First-principles data

rev-vdW-DF2 predicts that WMoSeTe<sub>3</sub> (P3m1) (biaxial ε<sub>∥</sub> = +1.2%, (0001) plane) has an average volume per atom of 25 Å^3/atom. DFT (LDA) predicts that AgGaTeSe (Pm) has an average volume per atom of 22 Å^3/atom. AM05 predicts that Li<sub>4</sub>AsH (I4<sub>1</sub>/a) (-2.25% axial strain in the [001] direction) has an average volume per atom of 15 Å^3/atom. DFT (r2SCAN) predicts that PbCaTi<sub>2</sub>O<sub>6</sub> (P4/mmm) has an average volume per atom of 12 Å^3/atom. PBE+D3(BJ) predicts that AuAlBr4 (R-3m) has an average volume per atom of 25 Å^3/atom. vdW-DF2 gives YF<sub>3</sub> (Pm-3m) an average volume per atom of 22 Å^3/atom. Measurements on YF3 (Pnma) find a volume of 11.95 Å³/atom (diffraction). DFT-PBE predicts that Ti<sub>2</sub>Al<sub>3</sub>C<sub>4</sub> (P6<sub>3</sub>/mmc) (biaxial ε<sub>∥</sub> = -0.5%, (11-20) plane) has an average volume per atom of 11 Å^3/atom. DFT (r2SCAN) predicts that bcc Ta has an average volume per atom of 18 Å^3/atom. Experimentally, Ta (Im-3m) has a volume of 18.06 Å³/atom (diffraction). DFT (r2SCAN) gives IrGe (Pnma) an average volume per atom of 16 Å^3/atom. In the lab, it shows a volume of 15.37 Å³/atom (diffraction). DFT-PBEsol gives MgCoO<sub>2</sub> (R-3m) an average volume per atom of 9 Å^3/atom. DFT-PBEsol predicts that pyrite-type SnO2 (Pa-3) has an average volume per atom of 11 Å^3/atom. In experiments on SnO2 (P42/mnm), the volume is 11.92 Å³/atom (diffraction). DFT (r2SCAN) predicts that MoAs (I4<sub>1</sub>md) has an average volume per atom of 16 Å^3/atom. LAK predicts that CsCdBr3 (P63/mmc) has an average volume per atom of 36 Å^3/atom. When CsCdBr3 (P63mc) is measured, the volume is 34.87 Å³/atom (293 K, diffraction). SevenNet-l3i5 (machine-learned potential) predicts that In<sub>2</sub>Se (I4/mmm) (remark: doubtful: it relaxed to a cell whose proportions differ from the given one's by over 8%) has an average volume per atom of 35 Å^3/atom. DFT (LDA) predicts that 4H-Ge has an average volume per atom of 23 Å^3/atom. Measurements on Ge (Fd-3m) find a volume of 22.64 Å³/atom (298 K, diffraction). MACE-MPA-0 (machine-learned potential) predicts that HgBi<sub>2</sub>O<sub>6</sub> (P4<sub>2</sub>/mnm) has an average volume per atom of 15 Å^3/atom. DFT-PBE gives Cu<sub>2</sub>NF (P-4m2) (+1.2% axial strain in the [110] direction) an average volume per atom of 12 Å^3/atom. PET-OMAD-S (machine-learned potential) gives KCuH<sub>3</sub> (I4/mcm) an average volume per atom of 11 Å^3/atom. DFT (r2SCAN) gives CuAu-type InGaP<sub>2</sub> an average volume per atom of 23 Å^3/atom. PBE+D3 predicts that hcp Mg (P63/mmc) has an average volume per atom of 22 Å^3/atom. Experiment gives Mg (P63/mmc) a volume of 23.79 Å³/atom (diffraction). DFT (r2SCAN) gives Hf<sub>3</sub>ZrO<sub>8</sub> (P-4m2) an average volume per atom of 11 Å^3/atom. PET-MAD-S 1.6 (machine-learned potential) predicts that Nb<sub>3</sub>WO<sub>8</sub> (Cmmm) (under 6 GPa pressure) has an average volume per atom of 11 Å^3/atom. PET-MAD-S 1.6 (machine-learned potential) predicts that Na<sub>2</sub>MgHg (P6<sub>3</sub>/mmc) has an average volume per atom of 27 Å^3/atom. DFT-PBEsol gives In (I4<sub>1</sub>/amd) an average volume per atom of 27 Å^3/atom. Experiment gives In (I4/mmm) a volume of 25.49 Å³/atom (diffraction). PET-MAD-S 1.6 (machine-learned potential) gives ZrNi<sub>4</sub>As<sub>2</sub> (P4<sub>2</sub>/mnm) (biaxial ε<sub>∥</sub> = -1%, (001) plane) an average volume per atom of 13 Å^3/atom. GFN1-xTB (tight binding) predicts that Ge4SnC3 (P3m1) (+1.5% biaxial strain in the (0001) plane) has an average volume per atom of 16 Å^3/atom. PBE+D3(BJ) predicts that In<sub>5</sub>Ga<sub>3</sub>Te<sub>3</sub>Se<sub>5</sub> (Cm) (-3% axial strain in the [010] direction) has an average volume per atom of 29 Å^3/atom. GFN1-xTB (tight binding) predicts that BN (P-6m2) (biaxial ε<sub>∥</sub> = +1%, (0001) plane) has an average volume per atom of 9 Å^3/atom. In experiments on unstrained BN (F-43m), the volume is 5.91 Å³/atom (diffraction). DFT (r2SCAN) predicts that W<sub>5</sub>MoN<sub>6</sub> (P-6m2) has an average volume per atom of 10 Å^3/atom. DFT-PBEsol gives Sr<sub>2</sub>HfZrO<sub>6</sub> (I4/m) (biaxial ε<sub>∥</sub> = +0.8%, (001) plane) an average volume per atom of 14 Å^3/atom. DFT-PBE gives SiGe5P8 (Pm) an average volume per atom of 23 Å^3/atom. DFT-PBEsol predicts that GaAlN<sub>2</sub> (P4/mmm) (biaxial ε<sub>∥</sub> = +1.6%, (001) plane) has an average volume per atom of 9 Å^3/atom.